DFT results

Q: What does EAM (force field) give for monoclinic MoTa4Ti (C2/m) (-0.75% uniaxial strain parallel to [100])?
A: The atomic volume is 17.5 Å^3/atom.

Q: What does r²SCAN+SOC give for hexagonal AuNb2C (P63/mmc)?
A: The density of electronic states g(E) within roughly 0.2 eV on either side of the Fermi level is 0.522 states/eV per atom.

Task: estimate the r2SCAN result for monoclinic In2RbCsO2 (Cm).
Answer: static εr 10.2

Q: What does PET-MAD-S 1.6 (machine-learned potential) give for monoclinic NaCsGe2F6 (Pm)?
A: The enthalpy of formation is -2.59 eV per atom.

Experimentally, unstrained AuAl2 (Fm-3m) has a volume of 18.00 Å³/atom (diffraction).
Task: estimate the SCAN result for purple plague (AuAl2) (Fm-3m) (-1.5% biaxial strain in the (111) plane).
Answer: atomic volume 17.5 Å^3/atom

Experiment gives unstrained RuV (CsCl type, Pm-3m) a band gap of 0 eV (a metal, no gap).
Task: estimate the HSE06 result for B2 RuV ((110) plane strained biaxially by +2%).
Answer: calculated band gap 0.00 eV

Q: What does PET-OMat-S (machine-learned potential) give for tetragonal Pt5ScP (P4/mmm)?
A: The lowest zone-center optical phonon frequency (negative if imaginary) is 71.07 cm^-1.

Task: estimate the SevenNet-l3i5 (machine-learned potential) result for rhombohedral Lu2CdSiO6 (R-3).
Answer: atomic volume 11.9 Å^3/atom

Q: What does HSE06 give for BaSr5Ni2O8 (C2)?
A: The net spin moment is 0.25 μ_B/atom.

Q: What does PBEsol give for triclinic MgAgKSeS (P-1)?
A: The Debye temperature ΘD from the average sound velocity is 155.5 K.

Q: What does r2SCAN give for orthorhombic ZrSc3 (Pmm2)?
A: The density of electronic states g(E) within roughly 0.2 eV on either side of the Fermi level is 1.644 states/eV per atom, the average vF is 1.862 10⁵ m/s, the Drude plasma energy ħω_p averaged over directions is 3.009 eV and the ⟨ρλ⟩ (orientational average) is 12.97 10⁻¹⁶ Ω m².

Task: estimate the PET-OMAD-S+D3(BJ) (machine-learned potential) result for orthorhombic AlGa2NP2 (Imm2).
Answer: lowest zone-center optical phonon frequency (negative if imaginary) 91.53 cm^-1

Q: What does PBEsol give for trigonal NbVP2 (P-3m1)?
A: The room-temperature resistivity is 29.9 uOhm cm.

Q: What does PBEsol give for rhombohedral AlInS3 (R3c) (-1.5% uniaxial strain parallel to [0001])?
A: The atomic volume is 19.1 Å^3/atom.

Task: estimate the SevenNet-0 (machine-learned potential) result for cubic AlCr3 (Fm-3m).
Answer: lowest zone-center optical phonon frequency (negative if imaginary) -76.02 cm^-1

Task: estimate the PBEsol+SOC result for Y4ScAl5 (P4/mmm).
Answer: density of electronic states g(E) within roughly 0.2 eV on either side of the Fermi level 0.410 states/eV per atom

Task: estimate the LDA result for CsInCl2 (R-3m) (remark: doubtful).
Answer: hole effective mass mh* harmonically averaged over directions 1.331 m₀

Q: What does PBEsol give for trigonal Al3As2Sb (P3m1)?
A: The elastic stiffness constant C13 is 32.80 GPa, the elastic stiffness constant C33 is 134.1 GPa, the elastic stiffness constant C44 is 26.86 GPa, the νH is 0.278, the HV (empirical estimate) is 5.071 GPa and the vL (polycrystal) is 5.282 km s⁻¹.

Task: estimate the HSEsol result for orthorhombic Nb2MgCaB8 (Immm).
Answer: calculated band gap 0.00 eV

Task: estimate the r2SCAN result for orthorhombic Pt2Ru (Cmcm).
Answer: mass density 18.45 g cm⁻³, average distance from each atom to its closest neighbor 2.671 angstrom, length of lattice vector a 8.215 angstrom, cell length b 4.728 angstrom, lattice constant c 4.553 angstrom and mean Pt-site bond distance (CN = 12) 2.758 angstrom

Q: What does BEEF-vdW give for cubic ReV (Pm-3m)?
A: The density of electronic states g(E) within roughly 0.2 eV on either side of the Fermi level is 0.489 states/eV per atom, the average vF is 5.078 10⁵ m/s, the Drude plasma energy ħω_p averaged over directions is 5.480 eV and the ⟨ρλ⟩ (orientational average) is 9.884 10⁻¹⁶ Ω m².

Q: What does PBEsol give for monoclinic MoCrLa2O8 (C2) (+1% uniaxial strain parallel to [001])?
A: The maximum first-shell bond length around molybdenum is 1.805 angstrom and the average transverse strain is -0.289 %.

Q: What does optPBE-vdW give for ZrRhSb (F-43m)?
A: The calculated minimum direct band gap is 1.938 eV.

Task: estimate the PBEsol result for cubic GaLiRb2F6 (Fm-3m) (remark: without LO-TO splitting).
Answer: highest optical phonon frequency at Γ 494 cm^-1